r2SCAN with independent particles and r2SCAN's gap, at 589 nm gives CaWO4 in I41/a (on the r2SCAN structure) a real part of the refractive index of 2.12 and a birefringence of 0.0530. When it is measured, the refractive index is 1.92 (at 430 nm) and the size of the birefringence is 0.016 (scheelite, at 589 nm, natural).
r2SCAN+D3 gives tetragonal HgF in I4/mmm an atomic volume of 18.1 A^3/atom. As measured, it has a volume of 18.25 Å³/atom (diffraction).
B3LYP gives L12-ordered CrPt3 a cell length a of 3.977 angstrom. In the lab, CrPt3 (Pm-3m) shows a = 3.873 Å (diffraction).
vdW-DF3-opt2 predicts that tetragonal Tl6SeI4 in P4/mnc has a cell length a of 9.147 angstrom and a c of 9.697 angstrom. When Tl6SeI4 (P4/mnc) is measured, a = 9.18, c = 9.68 Å.
LAK predicts that orthorhombic LiGaSe2 in Pna2_1 has an atomic volume of 24.3 A^3/atom. In the lab, it shows a volume of 22.98 Å³/atom (diffraction).
optB88-vdW gives cubic diamond (C) a cell length a of 3.573 angstrom. Experimentally, it has a = 3.56 Å (diamond, 298 K).
DFT-LDA gives orthorhombic EuZnGeS4 in Fddd a theoretical band gap of 0.00 eV. Measurements on EuZnGeS4 (orthorhombic, Fdd2) find a band gap of 2.26 eV (single crystal).
HSE06+D3 predicts that danburite (CaSi2B2O8) has a cell length a of 7.978 angstrom, a b of 7.692 angstrom and a c of 8.722 angstrom. Experimentally, CaSi2B2O8 (Pnma) has a = 8.037, b = 7.722, c = 8.757 Å (298 K, diffraction, on the paper's own axes).
r2SCANh predicts that vacancy-ordered double perovskite Rb2TeBr6 in Fm-3m (on the r2SCAN+rVV10 structure) has a theoretical E_g (direct) of 2.80 eV.
vdW-DF3-opt2 predicts that cubic NbN has an elastic stiffness constant C33 of 714 GPa, an elastic stiffness constant C44 of 74.4 GPa and an elastic stiffness constant C66 of 74.4 GPa. Measurements on it find a C44 of 117 GPa (295 K, neutron scattering).
GGA-PBE gives hexagonal LaBr3 in P63/m an E_form of -2.02 eV atom⁻¹. When it is measured, the formation enthalpy is -907.2 kJ/mol.
BEEF-vdW gives delta-Er2S3 in P21/m an E_form of -2.11 eV atom⁻¹.
BEEF-vdW gives fluorite-type TiH2 an E_form of -0.39 eV atom⁻¹. Experimentally, TiH2 (Fm-3m) has a formation enthalpy of -144 kJ/mol (cubic, 298 K).
HISS gives rhombohedral B4C (on the r2SCAN structure) a theoretical band gap of 2.98 eV. Experiment gives it a band gap of 2.0 eV (icosahedral).
GGA-PBEsol predicts that Magnéli phase W18O49 has a spin magnetic moment μ_S on the tungsten atom of 0.00 μ_B.
r2SCAN0 predicts that orthorhombic Na2W2O7 in Cmce has an E_form of -2.27 eV atom⁻¹. In experiments on it, the formation enthalpy is -574.8 kcal/mol, or -2.266 eV/atom (298 K).